In experiments on ScSe (Fm-3m), the volume is 20.09 Å³/atom (diffraction).
Task: estimate the GGA-PBEsol result for NaCl-type ScSe.
Answer: volume 20 Å³/atom

As measured, Ag (Fm-3m) has a volume of 16.87 Å³/atom (diffraction).
Q: What does GGA-PBE give for 3C-Ag?
A: The volume is 18 Å³/atom.